* manganese tetraboride [Immm], 120° spin-spiral state: r2SCAN+rVV10 V/N 7.3 Å3/atom [measured: MnB4 (C2/m): volume 7.33 Å³/atom (diffraction)]
* In2Al4P3Sb3 [P3m1], (0001) plane strained biaxially by -1%: DFT-HSE06 theoretical energy gap 0.29 eV
* ScAgV2O7 [C2], uniaxial ε_[100] = -2.4%, ε⊥ = 0: DFT-HSE06 theoretical direct gap Eg,dir 3.592 eV, E_strained − E_unstrained 4.488 meV atom⁻¹, axial stress under uniaxial loading (tensile positive) -4.012 GPa
* WZrS2Se2 [P3m1]: MACE-MPA-0 (machine-learned potential) (remark: doubtful: it includes the strain energy of another functional's geometry) E_form -0.86 eV atom⁻¹
* Cs3VO4 [Imm2]: DD-r2SCANH theoretical energy gap 6.60 eV
* Ta8Co [I4/mmm], -3% biaxial strain in the (001) plane: SevenNet-l3i5 (machine-learned potential) E_strained − E_unstrained 18.48 meV atom⁻¹, mean in-plane stress (negative in compression) -5.538 GPa
* Ag3VF7 [Cm]: MS-PBEl (remark: doubtful: it includes the strain energy of another functional's geometry) E_form -1.69 eV atom⁻¹
* ScRh4In3 [Pmmm], uniaxial [010] strain of +3%: MS-B86bl density of electronic states g(E) within roughly 0.2 eV on either side of the Fermi level 0.336 states/eV per atom